formula  space group  system  theory  remark  volume per atom [Å³ per atom]  experiment
ZrCrCN  R3m  at 5 GPa  GGA-PBE  -  11  -
Pb3Ti2SnO9  Pm  +2% biaxial strain in the (001) plane  GGA-PBEsol  -  13  -
ordered Zr₀.₅Ti₀.₅O₂  I-4m2, #119  +1.6% biaxial strain in the (001) plane  GGA-PBEsol  -  13  -
AgBiNb2O7  I-4m2  at 2.5 GPa  GGA-PBEsol  -  14  -
K6SiTe  Pmmm  -  PET-MAD-S 1.6 (machine-learned potential)  -  56  -
ordered PbS₀.₁₂₅Se₀.₈₇₅  Amm2, #38  -  rev-vdW-DF2  -  29  -
CaY₂CrO₆  R-3, #148  -3% biaxial strain in the (0001) plane  PET-OMat-S (machine-learned potential)  -  13  -
wurtzite AlSb  P63mc  -  PW91  -  30  AlSb (F-43m): volume 28.86 Å³/atom (diffraction)
PtNi2  P2/m  -  EAM (force field)  -  12  -
ordered TlGaS₀.₇₅Se₁.₂₅  P3m1, #156  -2% biaxial strain in the (0001) plane  PET-MAD-S 1.6+D3(BJ) (machine-learned potential)  -  26  -
Ni  -  spins alternating (111) planes  GGA-PBEsol  -  10  Ni (Fm-3m): volume 10.94 Å³/atom (293 K, diffraction)
IrMoO₅  Amm2, #38  -2.4% biaxial strain in the (001) plane  DFT-LDA  -  12  -
AgCl  P6₃mc, #186  -  GGA-PBE  -  29  AgCl (Fm-3m): volume 21.33 Å³/atom (diffraction)
HfSnO₄  P-4m2, #115  -  GGA-PBE  -  12  -
Au6SnGe  Pmm2  -  PET-MAD-S 1.6 (machine-learned potential)  doubtful: it relaxed to a cell whose proportions differ from the given one's by over 8%  18  -
TiCl2  Fm-3m  -  GGA-PBEsol  -  19  -
CoB  Pnma, #62  -  GGA-PBE  -  8  volume 7.86 Å³/atom (diffraction)
bcc Bi  -  -  MACE-MPA-0 (machine-learned potential)  -  31  Bi (R-3m): volume 35.38 Å³/atom (diffraction)
SrFeNO₂  P4/mmm, #123  -  SevenNet-0 (machine-learned potential)  -  12  -
orthorhombic ZnSb  -  +2% uniaxial strain along [100]  r2SCAN+rVV10  -  24  unstrained ZnSb (Pbca): volume 24.41 Å³/atom (diffraction)
SrFe₂HfO₆  R32, #155  -  MACE-MPA-0 (machine-learned potential)  -  12  -
Bi₆Te₅Se  P3m1, #156  +1% uniaxial strain along [1-100]  DFT-LDA  -  32  -
ordered Si₀.₅Sn₀.₅  P3m1, #156  -  GGA-PBEsol  -  28  -
ordered InP₀.₃₇₅As₀.₂₅Sb₀.₃₇₅  Pm, #6  -  GGA-PBEsol  -  29  -
Na2ThF6  P-62m  -  SevenNet-0 (machine-learned potential)  -  14  -
trigonal Te  P3221  -  rev-vdW-DF2  -  35  volume 33.99 Å³/atom (diffraction)
ordered Hf₀.₅Zr₀.₅C  Imma, #74  -  GGA-PBEsol  -  12  -
Mg₁₀TlIn  C2, #5  -  PET-MAD-S 1.6 (machine-learned potential)  -  23  -
BaMoS₄  I4₁/a, #88  -  PET-OMAD-S (machine-learned potential)  -  27  -
Ta2VMoC2  P3m1  -  GGA-PBEsol  -  13  -
Au₅Pd  R32, #155  -  DFT-LDA  -  16  -
Rb₂NiTe₂  Immm, #71  -1% uniaxial strain along [010]  AM05  -  33  -